First-principles data

Q: What does DFT-r2SCAN give for InAl4As4Sb [R3m, rhombohedral] ((0001) biaxial strain, ε = +0.5%)?
A: The atomic volume is 25.4 A^3/atom.

Task: estimate the PET-OMAD-S (machine-learned potential) result for Ga6Al2N5Sb3 [R3m, rhombohedral].
Answer: atomic volume 16.2 A^3/atom

Q: What does DFT-r2SCAN give for RuIrNi4Si6 [Pmm2]?
A: The atomic volume is 12.0 A^3/atom.

Q: What does PET-MAD-S 1.6+D3(BJ) (machine-learned potential) give for the copper mercury tin telluride Cu2HgSnTe4 [I-42m, tetragonal] ((100) biaxial strain, ε = +3%)?
A: The atomic volume is 30.3 A^3/atom.

Q: What does PET-OMat-S (machine-learned potential) give for Pu3Sn [P4mm] (remark: doubtful)?
A: The atomic volume is 24.3 A^3/atom.

Task: estimate the DFT-r2SCAN result for the Mo-Pt-Cu compound MoPt2Cu [I4/mmm, tetragonal].
Answer: atomic volume 14.4 A^3/atom

Q: What does SevenNet-0+D3(BJ) (machine-learned potential) give for C4H12Br4CuN2 [C2/c, monoclinic] (at a pressure of 3 GPa)?
A: The atomic volume is 10.4 A^3/atom.

Task: estimate the r2SCAN+SOC result for the Sr-Mg-Ag-In compound SrMgAg2In2 [P-3m1, trigonal] ((0001) biaxial strain, ε = +0.5%).
Answer: atomic volume 25.0 A^3/atom

Task: estimate the N12 result for the Y-Sc-Al compound YScAl6 [P4/mmm, tetragonal].
Answer: atomic volume 18.3 A^3/atom

Q: What does MACE-MPA-0+D3(BJ) (machine-learned potential) give for Ba3SiO [Imma, orthorhombic]?
A: The atomic volume is 30.2 A^3/atom.

Q: What does r2SCAN+D3(BJ) give for beta-GaS [P63/mmc]?
A: The atomic volume is 21.4 A^3/atom.
In experiments on it, the volume is 21.57 Å³/atom (diffraction).

Q: What does SOGGA give for simple hexagonal Si?
A: The atomic volume is 14.6 A^3/atom.
Measurements on Si (Fd-3m) find a volume of 20.02 Å³/atom (298 K, diffraction).